Computed values

Experiment gives As2O3 (P21/c) at ambient pressure a volume of 16.34 Å³/atom (298 K, diffraction). We ran PBEsol on As2O3 (P31c) (at 2.5 GPa) and found that its V/N is 13 A^3/atom.
When Ga3Al2AsSb4 (Imm2, #44) (uniaxial [010] strain of +1.5%) is calculated with HSE06 (remark: without LO-TO splitting), the highest-frequency Γ mode without LO–TO splitting is 346 cm^-1.
We ran LDA on MoIr2Cu (P4/mmm, #123) and found that its near-Fermi-level density of states (DOS, window half-width ≈ 0.2 eV) is 0.840 states/eV per atom and its Fermi-surface average of v_F is 5.220 10⁵ m/s.
We ran mBEEF on Cs2LiInI4 (P2/m, #10) (remark: doubtful: it relaxed to a cell whose proportions differ from the given one's by over 8%) and found that its harmonic mean of the directional hole effective masses is 1.001 m_e.
When Al5Sb3As2 (Cm) (+1.5% biaxial strain in the (001) plane) is calculated with PBEsol, the V/N is 27 A^3/atom.
When CuNbAl2 (P4/mmm, #123) is calculated with PBEsol, the orientation-averaged ρλ product is 16.47 10⁻¹⁶ Ω m², the ρλ figure of merit for basal-plane transport is 17.26 10⁻¹⁶ Ω m², the c-axis resistivity scaling figure of merit (ρ_0λ) is 15.07 10⁻¹⁶ Ω m², the Poisson's ratio (Voigt–Reuss–Hill average) is 0.242, the polycrystalline longitudinal elastic wave velocity v_l is 6.715 km s⁻¹ and the transverse sound velocity v_t of the polycrystalline aggregate is 3.918 km s⁻¹.
When CoAlSi (P21/m, #11) (at a pressure of 9 GPa) is calculated with MACE-MPA-0 (machine-learned potential) (remark: without LO-TO splitting), the highest-frequency Γ mode without LO–TO splitting is 458 cm^-1.
We ran BEEF-vdW on β-tungsten (remark: doubtful) and found that its near-Fermi-level density of states (DOS, window half-width ≈ 0.2 eV) is 0.314 states/eV per atom.
We ran HSE06 on Cs3OI (Pm-3m, #221) and found that its theoretical smallest direct gap is 1.471 eV and its harmonic mean of the directional hole effective masses is 0.982 m_e.
When LuScV2O8 (I-4m2, #119) is calculated with CHGNet 0.3.0 (machine-learned potential), the K_0 is 135 GPa.
When ordered Sn0.75Si0.25O2 (Cmmm, #65) is calculated with r²SCAN, the V/N is 11 A^3/atom.
When AgCuF6 (P312, #149) is calculated with r²SCAN (remark: without LO-TO splitting), the highest-frequency Γ mode without LO–TO splitting is 489 cm^-1.